[HSEsol] Al₃GaInSb₅ (Imm2), (010) surface, 6.6 Å film: calculated Eg (direct) = 0.932 eV
[rVV10] Bi₂BaO₄ (R-3m), 2D form, 2 layers: calculated Eg (direct) = 2.573 eV
[DFT-r2SCAN] LaPTe, (010) thin film, about 8 Å thick (on the ordered crystal's own axes), with Se for the outermost Te: calculated Eg (direct) = 0.205 eV
[DFT-HSE06] PdAg₂F₄, (010) thin film, about 9 Å thick (on the ordered crystal's own axes): calculated Eg (direct) = 3.338 eV
[DFT-HSE06] Ga₅InN₆ (C2), (100) surface, 9.7 Å film: calculated Eg (direct) = 2.468 eV
[DFT-PBEsol] Zn₃HgBeTe₅ (Imm2), (100) surface, 6.4 Å film: calculated Eg (direct) = 1.151 eV
[HSE03] InCdPS (R3m), (11-20) surface, 6.2 Å film: calculated Eg (direct) = 2.018 eV
[TASK] MgRb₂Cl₂Br₂ (I4/mmm), (100) surface, 10.0 Å film (remark: doubtful: the result may have an error that comes from the set-up or the analysis): calculated Eg (direct) = 6.203 eV
[HISS] Cd₂GeSe₄ (I-42m): calculated Eg (direct) = 2.745 eV
[DFT-HSE06] GeSi₄ (I4₁/amd), (001) surface, 20.5 Å film, hydrogen-capped: calculated Eg (direct) = 1.336 eV
[HSEsol] AcHO2 (P21/m): calculated Eg (direct) = 4.758 eV
[HISS+SOC] ScSr₂SbO₆, (010) thin film, about 11 Å thick, with S for the outermost O: calculated Eg (direct) = 2.612 eV
[DFT-PBEsol] LiAlTe2 (I-42d): calculated Eg (direct) = 2.249 eV
[DFT-r2SCAN] ScRbTe₂ (R-3m), (11-20) surface, 6.4 Å film: calculated Eg (direct) = 1.106 eV
[DFT-r2SCAN] Pb₄MgS₂Se₃ (R3m): calculated Eg (direct) = 0.853 eV
[DFT-HSE06] Pb₂SeTe (P4/nmm), (101) surface, 8.4 Å film: calculated Eg (direct) = 1.173 eV [experiment: bulk PbSe0.5Te0.5 (alloy, Fm-3m): band gap = 0.3 eV (300 K, optical gap)]
[r2SCAN+SOC] Ba2Se3 (P-1), (010) surface, 4.9 Å film: calculated Eg (direct) = 2.518 eV
[DFT-PBEsol] SnZnBa (P6₃/mmc), (11-20) surface, 9.3 Å film (remark: doubtful: the gap is so narrow that the bands may be crossed or inverted): calculated Eg (direct) = 0.097 eV
[HISS] PtNa₂Se₂ (Cmc2₁), (100) surface, 7.4 Å film: calculated Eg (direct) = 1.845 eV
[PBEsol+D3] AlGa₄N₃P₂ (C2), (100) surface, 15.4 Å film: calculated Eg (direct) = 0.629 eV
[HISS] SrHN (Cmcm): calculated Eg (direct) = 2.995 eV
[r2SCAN+D3(BJ)] GaBNP (C2/m), sheet, 2 layers: calculated Eg (direct) = 2.408 eV
[HISS+SOC] TlPbBr3 (Cmcm), (100) surface, 8.7 Å film: calculated Eg (direct) = 3.322 eV
[DFT (LDA)] Ge₂STe (P2₁/m), (110) surface, 6.6 Å film: calculated Eg (direct) = 1.117 eV
[LAK] Zn₂MgS₃ (Imm2): calculated Eg (direct) = 3.505 eV
[DFT-HSE06] PbCdZn2Se4 (I-4), (100) surface, 9.2 Å film: calculated Eg (direct) = 2.931 eV
[DFT-HSE06] Y₂CN₂O₂ (P-3m1): calculated Eg (direct) = 5.213 eV
[MS-PBEl] LiCl, (110) thin film, about 12 Å thick, with Na for the outermost Li: calculated Eg (direct) = 3.747 eV
[DFT-r2SCAN] HgCdSeTe (R3m), (11-20) surface, 6.7 Å film: calculated Eg (direct) = 1.208 eV
[DFT-HSE06] CdAg₂GeSe₃Te (Cm), (010) surface, 4.2 Å film: calculated Eg (direct) = 2.565 eV
[DFT-r2SCAN] BeCa₂N₂ (I4/mmm), (100) surface, 3.5 Å film: calculated Eg (direct) = 0.479 eV
[DFT-HSE06] TlBaAs (P3m1), (11-20) surface, 9.2 Å film: calculated Eg (direct) = 1.192 eV